compound & space group & case & functional & remark & result & experiment \\
\hline
brookite titanium dioxide(010) & Pbca & 4.6 Å film & DFT-PBEsol & - & surface energy 0.81 J/m² & TiO2 (brookite, Pbca): mean surface energy 1 J/m² (calorimetry) \\
PbGeSSe & Pmn2$_{1}$ & - & DFT-PBEsol & - & lattice constant a 4.024 Å; lattice constant b 11.55 Å; lattice constant c 4.110 Å; density 6.795 g/cm³; mean distance to the nearest neighbour 2.687 Å; shortest distance between two atoms 2.618 Å & - \\
indium gallium phosphide (InGaP$_{2}$) & P3m1 & (11$\bar{2}$0) surface, 6.0 Å film & PBEsol+D3 & - & ionization energy 5.57 eV & - \\
SnS$_{2}$ (tin disulfide) & Fd$\bar{3}$m & (001) surface, 7.8 Å film & HSE06@PBE & - & theoretical band gap 1.94 eV & bulk SnS2 (CdI2 type, berndtite, P-3m1): band gap 2.2 eV \\
Pt2GeSi & - & (010) film, about 12 Å thick (on the ordered crystal's own axes), with Sn for the outermost Ge & DFT-PBE & - & mean distance to the nearest neighbour 2.438 Å; height between the outermost atoms 11.18 Å; distance from a replaced site to the nearest atom of the rest of the film 2.738 Å & - \\
In$_{3}$Ga$_{3}$As$_{5}$Sb & P3m1 & point defect V$_\text{Ga}^{0}$ (site 2 of 3), 36-atom cell, from the pure elements & PET-OMat-S (machine-learned potential) & - & formation energy 0.86 eV & - \\
magnesium indium arsenide (Mg$_{10}$InAs) & Amm2 & point defect As$_\text{Mg}^{0}$ (site 3 of 7), 36-atom cell & DFT-PBE & - & density of states within about 0.4 eV of the Fermi level 0.373 states/eV per atom & - \\
magnesium zinc oxide (MgZn$_{2}$O$_{3}$) & Imm2 & (010) surface, 19.6 Å film & DFT-PBE & - & ionization energy 6.12 eV & - \\
Cd2SeTe & R3m & (11-20) surface, 6.7 Å film & HSE06@PBE & - & ionization energy 5.86 eV & - \\
ZnSnSb$_{2}$ (zinc tin antimonide) & I$\bar{4}$2d & (110) surface, 9.0 Å film & PET-OMat-S+D3(BJ) (machine-learned potential) & - & surface energy 0.62 J/m² & - \\
Hf2S3Se & Cm & - & PET-OMAD-S+D3(BJ) (machine-learned potential) & without LO-TO splitting & highest zone-center phonon 321 cm⁻¹ & - \\
Ba$_{2}$CuO$_{2}$Se & P4/mmm & point defect Cl$_\text{O}$, 1 in 8 & DFT-PBE & doubtful & density of states within about 0.4 eV of the Fermi level 0.174 states/eV per atom & - \\
ilmenite-type ZnTiO3 & R-3 & - & DFT-PBE & - & volume 10.7 Å³ per atom & - \\
Ga$_{2}$AlNP$_{2}$ & Imm2 & point defect P$_\text{i}^{0}$, 30-atom cell & DFT-PBEsol & - & largest shift of a host atom 0.981 Å & - \\
indium scandium gallium oxide (InSc$_{2}$GaO$_{6}$) & R3 & - & DFT-PBEsol & - & bulk modulus 186 GPa & - \\
tetragonal silver iodide & - & 2D form, 2 layers & DFT-HSE06 & - & theoretical smallest direct gap 2.701 eV & bulk AgI (P63mc): band gap 2.8 eV \\